- VO (I4/mmm), at 2 GPa: rSCAN average volume per atom 9.9 Å3/atom [observed: VO (Fm-3m) at ambient pressure: volume 8.74 Å³/atom (diffraction)]
- HfTaS2Te2, sheet, -0.5% biaxial strain in its plane: r2SCAN+rVV10 calculated bandgap 0.00 eV
- ordered GaSe0.5S0.5 (P-6m2, No. 187), -2% uniaxial strain along [1-100]: optB88-vdW reciprocal of the direction-averaged inverse hole effective mass 0.301 m0
- cubic double perovskite ScPb2TaO6: GGA-PBE calculated bandgap 2.57 eV
- KAgH2O2 (Pm, No. 6): GGA-PBEsol heat of formation -0.91 eV per atom
- ordered YSc0.5In0.5N2 (R3m, No. 160), -2.4% biaxial strain in the (0001) plane: GGA-PBE unit-cell edge length a 3.306 Å, c lattice constant 33.01 Å, theoretical density 6.277 g/cm³, mean nearest-neighbor separation 2.332 Å, d_min(Y–first shell) 2.368 Å, d_max from Y to its first coordination shell 2.407 Å
- c-HfO2, at 12 GPa: MS2 calculated bandgap 4.11 eV [observed: HfO2 (phase not stated) at ambient pressure: band gap 5.8 eV (approximate value)]
- PdNi (P-6m2, No. 187), -0.75% biaxial strain in the (10-10) plane: SCAN DOS within ~0.2 eV of E_F 1.101 states/eV per atom, Fermi-surface average of v_F 2.823 10⁵ m/s, spin polarization near the Fermi level -76.12 %, largest local spin magnetic moment μ_spin 0.988 Bohr magnetons